Calculated properties

With PW91, we obtain for NiAs$_2$O$_6$ (No. 162) (under biaxial strain of -1% in the (0001) plane) a highest spin magnetic moment among all atomic sites of 1.644 μ_B. Experimentally, unstrained NiAs2O6 (P-31m) has an ordered moment of 2.11 μB (for Ni, neutron powder diffraction).
With RPBE, we obtain for ordered Zr$_{0.5}$Hf$_{0.5}$Si (No. 47) (constrained to the ZrTiSi$_2$ lattice) a mean magnitude of the group velocity on the Fermi surface of 5.131 10⁵ m/s.
Calculations on PdBaF$_4$ (No. 140) with GGA-PBE yield a computed min. direct gap of 1.337 eV.
Calculations on PbBaZr2O6 (P4/mmm) (-1% uniaxial strain along [100]) with HSE yield a computed VBM–CBM gap of 4.56 eV.
With MACE-MPA-0 (machine-learned potential), we obtain for ordered InAl$_{0.5}$Ga$_{0.5}$Te$_3$ (No. 1) (remark: without LO-TO splitting) a highest optical phonon frequency at Γ of 317 cm⁻¹.
With GGA-PBEsol, we obtain for beta-HgCu$_2$I$_4$ (under biaxial strain of -2.4% in the (100) plane) a V/N of 31.1 Å³ per atom. When unstrained HgCu2I4 (I-42m) is measured, the volume is 32.45 Å³/atom (diffraction).
With HSE06@PBE, we obtain for PbSrCs$_2$Cl$_6$ (No. 123) a computed VBM–CBM gap of 3.48 eV.
With PBE+D3(BJ), we obtain for AlAuNCl (No. 160) a N(E) within ~0.2 eV of E$_F$ of 0.524 states/eV per atom and a mean magnitude of the group velocity on the Fermi surface of 2.066 10⁵ m/s.
Calculations on Cu$_2$AlTi (No. 99) with MACE-MPA-0 (machine-learned potential) yield a modulus of rigidity (Hill average) of 51.41 GPa, a Hill-averaged Young's modulus of 135.9 GPa, a C11 of 157.4 GPa, a C12 of 106.0 GPa, a C13 of 115.0 GPa and a C33 of 156.5 GPa.
With GGA-PBE, we obtain for Ti$_2$HfPb$_3$O$_9$ (No. 65) a formation enthalpy of -2.35 eV atom⁻¹.
With GGA-PBE, we obtain for ZnLi$_2$O$_2$ (No. 14) a calculated density of 3.447 g/cm3, an average nearest-neighbor distance of 1.917 Å, a unit-cell edge length a of 7.137 Å, a b-axis lattice constant of 5.798 Å, a lattice constant c of 5.182 Å and an angle β between the conventional lattice vectors a and c of 90.97 °.
Calculations on wurtzite CdSe (P63mc) with GGA-PBE (remark: without LO-TO splitting) yield a highest optical phonon frequency at Γ of 175 cm⁻¹.
With GGA-PBE, we obtain for AlAs (+3% shear, axes [001] and [110]) a lowest q = 0 optical phonon frequency ν$_{opt}$ (minus sign if imaginary) of 341.7 cm⁻¹ and a direction-averaged optical dielectric constant of 9.565. Measurements on unstrained AlAs (sphalerite, F-43m) find an electronic permittivity of 8.16 (extrapolated to high frequency).
With GGA-PBEsol, we obtain for ordered Cd$_{0.5}$Zn$_{0.5}$S$_{0.5}$Se$_{0.5}$ (No. 156) a formation enthalpy of -0.60 eV atom⁻¹.
With GGA-PBE, we obtain for galena (PbS) (Fm-3m) (remark: without LO-TO splitting) a highest optical phonon frequency at Γ of 43 cm⁻¹. Measurements on PbS (Fm-3m) find a highest zone-centre phonon of 65 cm⁻¹ (at 300 K).
With GLLB-SC, we obtain for a sheet of ZrSSe (-1.6% biaxial strain in its plane) an electron band mass of 0.40 mₑ.
With LAK, we obtain for Sn$_2$Pt$_2$YGd (No. 160) (remark: doubtful: it includes the strain energy of another functional's geometry) a formation enthalpy of -1.01 eV atom⁻¹.
With DFT-LDA, we obtain for WSe$_3$ (No. 129) (remark: doubtful: it includes the strain energy of another functional's geometry) a total-energy difference E − E_P4/ncc of 306.1 meV/atom.
Calculations on ScIn$_5$N$_6$ (No. 157) with DFT-LDA yield a directional harmonic mean hole mass ⟨1/m$_h$*⟩⁻¹ of 0.356 mₑ.
Calculations on TiVO$_4$ (No. 65) (constrained to the GeTiO$_4$ lattice) with DFT-LDA yield a N(E) within ~0.2 eV of E$_F$ of 0.537 states/eV per atom, a spin polarisation of the electronic states near the Fermi level of 91.31 % and a highest spin magnetic moment among all atomic sites of 0.888 μ_B.
With PET-MAD-S 1.6 (machine-learned potential), we obtain for HfZr3Mo2N6 (P-3m1) (-0.5% biaxial strain in the (11-20) plane) a V/N of 11.6 Å³ per atom.
Calculations on NiCoFe (No. 10) (-1.6% axial strain in the [001] direction) with WC yield a N(E) within ~0.2 eV of E$_F$ of 0.828 states/eV per atom, a spin polarisation of the electronic states near the Fermi level of -59.36 % and a highest spin magnetic moment among all atomic sites of 2.634 μ_B.
With GGA-PBE, we obtain for KRbMn2F6 (Fm-3m) (+1.5% biaxial strain in the (001) plane) a computed min. direct gap of 2.635 eV.
With PBE+D3(BJ), we obtain for ordered MoS$_{0.25}$Se$_{1.75}$ (No. 156) a V/N of 19.4 Å³ per atom.
Calculations on Al2GaNSb2 (P3m1) with PET-OMat-S (machine-learned potential) yield a V/N of 23.5 Å³ per atom.
With r²SCAN, we obtain for ordered Hf$_{0.5}$Ti$_{0.5}$Si (No. 65) a calculated density of 7.353 g/cm3, an average nearest-neighbor distance of 2.635 Å and a unit-cell edge length a of 3.750 Å.
With HSE06@PBE, we obtain for AlLaCaO$_4$ (No. 107) a computed VBM–CBM gap of 4.95 eV.
Calculations on ordered GaSe$_{0.125}$S$_{0.875}$ (No. 156) with HSE06@PBE yield a computed VBM–CBM gap of 2.17 eV.
With HSE06@PBE, we obtain for ordered Sn$_{0.25}$Ge$_{0.25}$Si$_{0.5}$O$_2$ (No. 1) (under biaxial strain of -0.5% in the (001) plane) a computed min. direct gap of 4.893 eV.
With GFN1-xTB (tight binding), we obtain for In$_3$P$_2$As (No. 156) (under biaxial strain of -1% in the (0001) plane) an elastic strain energy of 1.860 meV/atom and a mean in-plane stress σ$_∥$ (positive = tensile) of -1.125 GPa.
Calculations on ordered Cd$_{0.5}$Zn$_{0.5}$SiO$_3$ (No. 146) with RPBE+D3 yield a formation enthalpy of -2.04 eV atom⁻¹.
Calculations on Mg2Cd3S4Te (I-4m2) with WC (remark: doubtful: it includes the strain energy of another functional's geometry) yield a formation enthalpy of -0.87 eV atom⁻¹.